Calculated properties

Compound & Space group & System & experiment & Functional & Volume [Å³/atom] \\
\hline
NdIr2Cd & Pmma & - & - & PBEsol & 20.3 \\
In$_2$PtGeO$_6$ & R3 & +2.4% uniaxial strain parallel to [0001] & - & HISS+SOC & 11.8 \\
InAu2SnBi & C2/m & - & - & r²SCAN & 25.3 \\
CdCu$_2$SiSe$_2$Te$_2$ & C2 & - & - & PBEsol & 24.5 \\
V$_2$Ta$_2$SrO$_{11}$ & Cm & - & - & PET-MAD-S 1.6 (machine-learned potential) & 14.8 \\
Ti$_3$S$_4$SeTe & P3m1 & - & - & rev-vdW-DF2 & 20.4 \\
InHfS$_2$ & R$\bar{3}$m & - & - & mBEEF & 25.1 \\
Pt$_2$Mo & Immm & pressure: 4 GPa & Pt2Mo (Immm) at ambient pressure: volume 14.77 Å³/atom (diffraction) & PBEsol & 14.7 \\
Al$_5$PdY & P4/mmm & +0.5% uniaxial strain parallel to [100] & - & r²SCAN & 18.3 \\
ordered Zr$_{0.5}$Ti$_{0.5}$SnSe & P4mm & pressure: 3 GPa & - & N12 & 19.8 \\
CH$_6$F$_6$N$_3$P & R$\bar{3}$m & - & volume 9.95 Å³/atom (diffraction) & HSE06+D3 & 9.3 \\
PtSn$_2$VS$_8$ & P2/m & -1.2% uniaxial strain parallel to [100] & - & rev-vdW-DF2 & 20.4 \\
anatase titanium dioxide & I4$_1$/amd & ε$_{biax}$ = -1% in the (001) plane & unstrained TiO2 (I41/amd): volume 11.17 Å³/atom (diffraction) & r²SCAN & 11.4 \\
AlIn$_5$As$_4$Sb$_2$ & Pmm2 & - & - & PBEsol & 29.3 \\
CaGaAsO & P63mc & - & - & PBEsol & 18.6 \\
C$_3$H$_6$N$_8$ & P$\bar{1}$ & - & volume 8.57 Å³/atom (150 K, diffraction) & PET-OMAD-S+D3(BJ) (machine-learned potential) & 8.2 \\
ordered Cd$_{0.25}$Hg$_{0.75}$S & P$\bar{4}$3m & ε$_{biax}$ = +3% in the (110) plane & - & r²SCAN & 26.7 \\
ZnHg$_2$Te$_3$ & I4/mmm & - & - & r2SCAN+D3(BJ) & 26.2 \\
InCu$_2$TlCl$_6$ & R$\bar{3}$ & -2.25% uniaxial strain parallel to [11$\bar{2}$0] & - & r²SCAN & 27.6 \\
zinc-blende boron nitride & - & - & volume 5.91 Å³/atom (diffraction) & HSE06 & 5.8 \\
ordered Ge$_{0.8}$Sn$_{0.2}$S$_{0.6}$Se$_{0.4}$ & I4/mmm & pressure: 1 GPa & - & LDA & 20.3 \\
MoNb$_{15}$ & Cmmm & - & - & GFN1-xTB (tight binding) & 18.8 \\
HgCuAgSiSe$_4$ & I$\bar{4}$ & - & - & r2SCAN+rVV10 & 23.8 \\
C6H4BBrO2 & C2/c & -1.5% biaxial strain in the (001) plane & unstrained C6H4BBrO2 (C2/c): volume 12.09 Å³/atom (120 K, diffraction) & r2SCAN+D3(BJ) & 11.4 \\